PBE0@PBE run on 4H-gallium selenide finished: computed bandgap energy = 2.15 eV [experiment: GaSe (P63mc): band gap 2.3 eV (film, 3 layers, 77 K, scanning tunnelling spectroscopy)]
r2SCAN+D3(BJ) run on β-tin nitride (remark: without LO-TO splitting) finished: highest optical phonon frequency at Γ = 786 cm-1
GFN1-xTB (tight binding) run on 3R-WS2 (R3m), +1% biaxial strain in the (10-10) plane finished: computed lowest direct bandgap = 2.118 eV [experiment: unstrained WS2 (3R, R3m): smallest direct gap 2.06 eV (77 K, A exciton transition energy, exciton binding not added)]
GGA-PBEsol run on orthorhombic TaNbSb2 (Imm2) finished: length of lattice vector a = 3.680 Å, cell length b = 3.705 Å, lattice parameter c = 12.09 Å, crystal density = 10.43 g cm⁻³, mean nearest-neighbour distance = 2.768 Å, minimum first-shell distance around Nb = 2.764 Å
rSCAN run on rhombohedral chromium(III) fluoride (CrF3) (R-3c), ferromagnetic finished: net spin moment = 0.75 μB/atom
GGA-PBEsol run on rock-salt SrO (Fm-3m), -1% uniaxial strain along [001] finished: volume = 16.8 Å³/atom [experiment: unstrained SrO (Fm-3m): volume 17.19 Å³/atom (298 K, diffraction)]
GGA-PBEsol run on SiGe5N8 (Pm), +1.5% biaxial strain in the (010) plane (remark: doubtful) finished: reciprocal of the direction-averaged inverse hole effective mass = 3.085 m_0
r²SCAN run on Ti8C5 (R-3m) finished: average DOS within approximately ±0.4 eV of the Fermi level = 0.469 states/eV per atom
DFT-LDA run on cubic Sr2HfPbO6 (Fm-3m) (remark: doubtful) finished: reciprocal of the direction-averaged inverse hole effective mass = 1.194 m_0
GGA-PBE run on orthorhombic InLi3O2 (Cmme) (remark: doubtful: it includes the strain energy of another functional's geometry) finished: ΔHf = -1.29 eV atom⁻¹
RPBE run on CdZn3Te4 (Cm), -1.5% biaxial strain in the (001) plane finished: volume = 31.6 Å³/atom
HSE06@PBE run on rhombohedral MgZnO2 (R3m) finished: computed bandgap energy = 3.47 eV [experiment: Mg0.5Zn0.5O (alloy): band gap 4.5 eV (film, metastable solid solution)]
GGA-PBEsol run on Al2AsSb (P3m1), -2% biaxial strain in the (0001) plane finished: E_strain = 8.960 meV per atom, average in-plane normal stress (+ tensile, − compressive) = -2.847 GPa
GGA-PBEsol run on sudburyite (palladium antimonide) (P63/mmc), at 1 GPa finished: average DOS within approximately ±0.2 eV of the Fermi level = 0.457 states/eV per atom, Fermi velocity averaged over the Fermi surface = 7.588 10⁵ m/s, polarization-averaged intraband plasma energy = 6.763 eV, ħω_p,ab = 6.821 eV, intraband plasma frequency ωp (E ∥ c) = 6.647 eV, ρ × λ (directional average) = 10.24 10⁻¹⁶ Ω m²
GGA-PBEsol run on rhombohedral IGZO (InGaZnO4) (R3m), (0001) in-plane biaxial strain of +2%, no out-of-plane cell relaxation (remark: doubtful) finished: reciprocal of the direction-averaged inverse hole effective mass = 0.976 m_0, E_strain = 10.75 meV per atom
GW (G0W0@PBE) run on hexagonal In2SeS (P-6m2) finished: computed lowest direct bandgap = 1.035 eV
GGA-PBEsol run on trigonal MgZn2S2Se (P3m1) finished: volume = 21.4 Å³/atom
HSE03 run on cubic mercury(II) arsenide (Hg3As2) (Pn-3m) finished: computed bandgap energy = 0.00 eV
PET-OMAD-S (machine-learned potential) run on SiGe (P3m1) (remark: without LO-TO splitting) finished: highest optical phonon frequency at Γ = 473 cm-1 [experiment: Si0.5Ge0.5 (diamond-type random alloy, Fd-3m): highest zone-centre phonon 490 cm⁻¹ (film, 300 K, Raman scattering)]
PET-OMat-S (machine-learned potential) run on tetragonal InGaAl2Sb4 (P-4m2) finished: incompressibility = 43 GPa
GGA-PBEsol run on orthorhombic Ti2TaNbB8 (Pmmm) finished: ΔHf = -0.96 eV atom⁻¹
MACE-MPA-0 (machine-learned potential) run on hexagonal Au2HgSn (P-6m2), at 1 GPa finished: volume = 23.6 Å³/atom
WC run on monoclinic GeSi3 (P2/m), +2.4% (001) biaxial strain (remark: doubtful: the gap is so narrow that the bands may be crossed or inverted) finished: computed bandgap energy = 0.07 eV
GFN1-xTB (tight binding) run on orthorhombic NbMo3Se8 (Pmm2), (001) in-plane biaxial strain of -2.25%, no out-of-plane cell relaxation (remark: doubtful: it relaxed to a cell whose proportions differ from the given one's by over 8%) finished: average DOS within approximately ±0.4 eV of the Fermi level = 0.317 states/eV per atom, E_strain = 7.967 meV per atom, average in-plane normal stress (+ tensile, − compressive) = -3.279 GPa
GGA-PBEsol run on monoclinic Cd2Mg2S3Se (Cm) finished: reciprocal of the direction-averaged inverse hole effective mass = 0.581 m_0
GGA-PBEsol run on rhombohedral PbAl2HfO6 (R32) finished: reciprocal of the direction-averaged inverse hole effective mass = 1.267 m_0
DFT-LDA run on monoclinic Sn2Sb2Se5 (Cm) finished: volume = 26.9 Å³/atom
GGA-PBEsol run on tetragonal ScSi2NbO8 (I-4m2) finished: computed lowest direct bandgap = 2.901 eV
DFT-LDA run on TiVS4, sheet, with the lattice vectors of HfVS4 finished: net spin moment = 0.17 μB/atom
AM05 run on BiTaSe4 (Cmmm) finished: volume = 28.2 Å³/atom
GGA-PBE run on rhombohedral Fe2S3O12 (R-3) finished: computed bandgap energy = 0.90 eV
DFT-LDA run on cubic NiCuAl (F-43m), with the lattice vectors of RuCuAl finished: average DOS within approximately ±0.2 eV of the Fermi level = 0.545 states/eV per atom, Fermi velocity averaged over the Fermi surface = 7.060 10⁵ m/s, largest atomic spin magnetic moment = 0.000 μ_B